Computed values

When monoclinic Ti9O (C2/m) is calculated with PBE, the heat of formation is -0.56 eV/atom.
When monoclinic Li4CuCl5 (P2_1/m) is calculated with r²SCAN, the net spin moment is 0.00 μB per atom.
We ran r²SCAN+rVV10 on orthorhombic CsKAgSb (Pnma) and found that its heat of formation is -0.49 eV/atom.
When Ag5Pb2O6 (Cm) is calculated with r²SCAN (remark: the magnetic order is undecided), the net spin moment is 0.00 μB per atom.
When hexagonal Ce2U4Co9B4 (P6/mmm) is calculated with r²SCAN, the volumetric mass density is 12.26 g/cc, the atomization energy per atom is 5.32 eV/atom and the DOS at EF is 0.496 per eV per atom.
When CrCoNiGa (F-43m) is calculated with PBE, the heat of formation is -0.11 eV/atom.
We ran a Pourbaix diagram (r²SCAN, with tabulated energies of ions and oxides) on orthorhombic CoB (Pnma) (pH: 7) and found that its Pourbaix decomposition energy at pH 7 and 1.23 V is 4.46 eV/atom, its mole fraction of constituent elements other than O and H leached or evolved as gas at 1.23 V, pH 7 is 50 % and its volume of oxygen-bearing solid decomposition products relative to the original volume at 1.23 V and pH 7 is 2.0.
When B4O5F2 (Pnma) is calculated with r²SCAN, the volumetric mass density is 2.83 g/cc, the formation energy with respect to competing phases is -4 meV atom⁻¹ and the atomization energy per atom is 6.36 eV/atom.
When CaBe2B2O6 (P1) is calculated with a learned potential, on a structure that the potential relaxed and DFT didn't, the MLFF formation energy E_form of the MLFF-optimised structure without DFT re-optimisation is -3.003 eV/atom and the energy relative to competing phases from a machine-learning potential, on a geometry optimized with the potential but not with DFT is 95 meV atom⁻¹.
We ran r²SCAN on Ca4Bi2Se2S5 (R-3m) and found that its heat of formation is -1.67 eV/atom.
We ran r²SCAN on VCr2Ge (P42/mmc) and found that its heat of formation is -0.13 eV/atom.
We ran HSE06 on LaLuS3 (Pnma) and found that its calculated electronic band gap is 1.34 eV.
We ran r²SCAN on cubic K2NaRhH6 (Fm-3m) and found that its calculated electronic band gap is 2.81 eV.
When Cs9Mn5F24 (I4/mmm) is calculated with r²SCAN+U, the atomic volume is 19.6 Å^3/atom.
When NaHS (P21/m) is calculated with r²SCAN, the volumetric mass density is 1.83 g/cc and the atomization energy per atom is 2.93 eV/atom. Measurements on NaHS (R-3m) find a density of 1.79 g/cm³ (given as specific gravity).
When chalcopyrite MgSiP2 (I-42d) is calculated with r²SCAN+rVV10, the atomic volume is 20.7 Å^3/atom. Experiment gives it a volume of 20.65 Å³/atom (diffraction).